Calculated properties

Crystal; Symmetry; System; Theory; Remark; Result; measured
Sb2SSe2; P-3m1; -; HSE03; -; calculated band gap 0.23 eV; Sb2SSe2 (alloy, Pnma): band gap 1.25 eV (nanostructure, optical absorption)
NbVReMoB4; Amm2; ε_biax = -0.5% in the (100) plane; r²SCAN; -; "DOS near EF (about ±0.4 eV) 0.405 states/eV per atom; elastic strain energy 1.020 meV atom⁻¹; average in-plane stress (tensile positive) -3.150 GPa"; -
Sc2NiAl4Ge2 (scandium nickel aluminum germanide); I4/mmm; -; r²SCAN; -; DOS near EF (about ±0.2 eV) 0.329 states/eV per atom; -
Ag4Bi3SbO4S4; I4mm; -; GGA-PBEsol; -; harmonic average of the effective mass of holes over crystal directions 0.430 m₀; -
Re-Fe compound Re7Fe; Fm-3m; at the lattice parameters of Mn7Fe; PBEsol+DMFT; -; "largest local d moment surviving at long times in the paramagnet 0.153 Bohr magnetons; largest equal-time local magnetic moment of any d shell 1.649 Bohr magnetons; mass enhancement m*/m 1.050"; -
SrMg2Pd; Cmcm; -; LAK; doubtful: it includes the strain energy of another functional's geometry; ΔHf -0.41 eV per atom; -
Ta-Ir-Pt-Al compound Ta4IrPt3Al4; Amm2; under 10 GPa; GGA-PBEsol; -; DOS near EF (about ±0.4 eV) 0.556 states/eV per atom; -
CdSnAsP; P1; -; SG4; doubtful: it includes the strain energy of another functional's geometry; ΔHf -0.03 eV per atom; -
silicon tetrafluoride (SiF4); C2/c; ε_biax = -1% in the (001) plane; HSE06+D3; -; cell volume per atom 14.9 Å3/atom; unstrained SiF4 (I-43m): volume 15.83 Å³/atom (diffraction)
CBTS (BaCu2SnS4); I222; under 1 GPa; r²SCAN; -; cell volume per atom 23.6 Å3/atom; -
Sc3Cu4; I4/mmm; +0.8% biaxial strain in the (001) plane; HSE; -; net magnetic moment μ 0.14 μB/atom; -
Ba-Ir-Cu-Al compound Ba2IrCuAl4; Amm2; (100) biaxial strain, ε∥ = +2.4%, ε⊥ = 0; r²SCAN; -; "average nearest-neighbor distance 2.729 Å; d_min(Ir–first shell) 2.539 Å; maximum first-shell bond length around iridium 2.560 Å"; -
Pu2O2Te; P-3m1; -; LDA; -; net magnetic moment μ 2.00 μB/atom; -
CrTiH5 (chromium titanium hydride); Immm; -; HSE; -; "DOS near EF (about ±0.2 eV) 0.149 states/eV per atom; highest spin moment of any atom 2.704 Bohr magnetons"; -
AuVS2 (gold vanadium sulfide); R-3m; -; revTPSS; -; cell volume per atom 16.5 Å3/atom; AuVS2 (P63/mmc): volume 16.49 Å³/atom (diffraction)
Cu3AsS4; Pc; -; HSE; -; DOS near EF (about ±0.4 eV) 0.440 states/eV per atom; -
FePt2B (iron platinum boride); Pnma; at the lattice parameters of FeCo2B; GGA-PBEsol; -; "average nearest-neighbor distance 1.978 Å; average of the 2 shortest interatomic distances from the Pt site 2.086 Å"; -
cyanogen (C2N2); Pbca; ε_biax = -2% in the (001) plane; GW (G0W0 from r2SCAN); -; calculated minimum direct band gap 8.961 eV; -
sulfur (S); P21/c; (010) biaxial strain, ε∥ = +2%, ε⊥ = 0; r2SCAN+D4; -; calculated minimum direct band gap 2.660 eV; -
sanmartinite (zinc tungstate); -; [001] axis strained uniaxially by +2%; r²SCAN; -; cell volume per atom 11.1 Å3/atom; unstrained ZnWO4 (P2/c): volume 11.07 Å³/atom (293 K, diffraction)
Na2BeGeAs2; P3m1; -; r²SCAN; -; "lattice parameter a 3.790 Å; length of lattice vector c 10.24 Å; crystal density 3.616 g/cc; average nearest-neighbor distance 2.600 Å"; -
Zn2Si2AsP2Sb; P1; -; r²SCAN; -; "crystal density 4.313 g/cc; average nearest-neighbor distance 2.339 Å; lattice parameter a 5.597 Å; length of lattice vector b 5.625 Å; length of lattice vector c 6.687 Å; average of the 4 shortest interatomic distances from the Si site 2.369 Å"; -
InB6Sb7; R3; -; LDA; -; cell volume per atom 19.2 Å3/atom; -
Zr-Mo-Ga compound Zr4MoGa3; I4/mcm; under 4 GPa; HSE; -; DOS near EF (about ±0.4 eV) 0.709 states/eV per atom; -